Computed values

formula & space group & system & theory & remark & result & measured \\
\hline
ZrAl$_{6}$SrO$_{12}$ & C2, No. 5 & under biaxial strain of -3% in the (100) plane, other dimensions fixed & DFT (LDA) & - & calculated direct band gap 3.630 eV & - \\
corundum-type In2O3 & R-3c & - & DFT (r2SCAN) & - & calculated band gap E$_{g}$ 1.77 eV & band gap 3.0 eV (corundum type, approximate) \\
T2-Ta$_{5}$B$_{2}$Si & - & - & PET-OMat-S (machine-learned potential) & - & ΔH$_{f}$ -0.67 eV atom⁻¹ & - \\
Hf3Ta2Nb2N7 & R3m & - & PET-OMAD-S (machine-learned potential) & - & c$_{44}$ 206.7 GPa; Hill-averaged Poisson ratio 0.283; longitudinal wave velocity of the polycrystalline aggregate 5.986 km s⁻¹; v$_{t}$ (polycrystal) 3.293 km s⁻¹; Debye temperature from elastic wave velocities 493.7 K & - \\
NbW2Mo & C2/m & C2/m order with 67% unlike pairs & DFT (PBEsol) & - & ΔH$_{f}$ -0.07 eV atom⁻¹ & - \\
Sn$_{2}$Cu$_{3}$Ni$_{3}$ & Pm, No. 6 & - & DFT (LDA) & - & V/N 12.6 Å3/atom & - \\
Ge$_{2}$Si & I$\bar{4}$m2, No. 119 & under biaxial strain of +2% in the (110) plane, other dimensions fixed & DFT (PBEsol) & - & calculated direct band gap 0.405 eV & - \\
zinc-blende BP & - & - & DFT (PBE) & - & V/N 11.7 Å3/atom & volume 11.68 Å³/atom (diffraction) \\
WMoCo2Al4 & Pmm2 & -0.5% biaxial strain in the (001) plane & DFT (PBE) & not the ground state & a-axis lattice constant 3.491 Å; lattice parameter b 3.839 Å; cell length c 8.273 Å; crystal density 7.571 g/cm³; mean nearest-neighbour (NN) spacing 2.585 Å; shortest bond length from Co to its first coordination sphere 2.569 Å & - \\
AlMn & Pm$\bar{3}$m, No. 221 & with the lattice vectors of MnRh & DFT (PBE) & - & net magnetization 0.94 μB/atom & - \\
rutile ZnF$_{2}$ & P4$_{2}$/mnm, No. 136 & +0.75% [001]/[100] shear strain & DFT (PBE) & - & strain-induced change in total energy 0.072 meV atom⁻¹; shear stress component 0.239 GPa & - \\
AlScY$_{2}$N$_{4}$ & R3m, No. 160 & 10% unlike-species pairs, R3m ordering & PET-OMat-S+D3(BJ) (machine-learned potential) & - & energy relative to the R3m ordering with 20% unlike pairs 13.97 meV atom⁻¹ & - \\
ε-Ti$_{2}$N & - & uniaxial strain ε = -1.5% along [100] & DFT (PBE) & - & lowest zone-center optical phonon frequency (negative if imaginary) 81.17 cm^-1 & - \\
cotunnite (PbCl2) & Pnma & +2.4% biaxial strain in the (010) plane & DFT (PBE) & - & V/N 28.7 Å3/atom & unstrained PbCl2 (Pnma): volume 25.91 Å³/atom (diffraction) \\
AlGaNP & P3m1, No. 156 & - & DFT (PBEsol) & - & a-axis lattice constant 3.500 Å; cell length c 5.818 Å; crystal density 3.811 g/cm³; mean nearest-neighbour (NN) spacing 2.035 Å & - \\
GeSi$_{4}$C$_{5}$ & I$\bar{4}$m2, No. 119 & - & DFT (r2SCAN) & doubtful: it includes the strain energy of another functional's geometry & ΔH$_{f}$ -0.22 eV atom⁻¹ & - \\
zeta′-SnAu$_{5}$ & - & - & DFT (r2SCAN) & - & a-axis lattice constant 5.149 Å; cell length c 14.44 Å; crystal density 16.58 g/cm³; mean nearest-neighbour (NN) spacing 2.933 Å; shortest bond length from Au to its first coordination sphere 2.927 Å; longest Au bond length in the first coordination shell 2.996 Å & a = 5.092, c = 14.333 Å (diffraction), density 17.08 g/cm³ (ζ', hcp) \\
Hg$_{4}$CdS$_{5}$ & I$\bar{4}$m2, No. 119 & - & MACE-MPA-0 (machine-learned potential) & - & bulk modulus 49 GPa & - \\
InPb$_{2}$PO$_{6}$ & P4/mmm, No. 123 & - & MACE-MPA-0 (machine-learned potential) & - & c$_{44}$ 41.92 GPa; Hill-averaged Poisson ratio 0.308; longitudinal wave velocity of the polycrystalline aggregate 4.902 km s⁻¹; v$_{t}$ (polycrystal) 2.583 km s⁻¹; Debye temperature from elastic wave velocities 365.6 K & - \\
In$_{2}$STe$_{2}$ & - & 2D sheet & DFT (r2SCAN) & doubtful & WF 5.85 eV & - \\
ZrHfCN & P4/mmm, No. 123 & - & DFT (PBE) & - & Debye temperature from elastic wave velocities 620.2 K & - \\
Ga$_{3}$InO$_{6}$ & Cm, No. 8 & under biaxial strain of -3% in the (010) plane & GFN1-xTB (tight binding) & - & V/N 11.4 Å3/atom & - \\
HfZr3O8 & I4/mmm & - & DFT (PBE) & - & V/N 11.1 Å3/atom & - \\
SnTiSe$_{4}$ & P$\bar{3}$m1, No. 164 & under biaxial strain of +0.5% in the (0001) plane & PBE+D3(BJ) & - & DOS within ~0.2 eV of E$_{F}$ 0.208 states/eV per atom; strain-induced change in total energy 0.309 meV atom⁻¹; direction-averaged in-plane stress σ$_{ip}$ (positive for tension) 0.596 GPa & - \\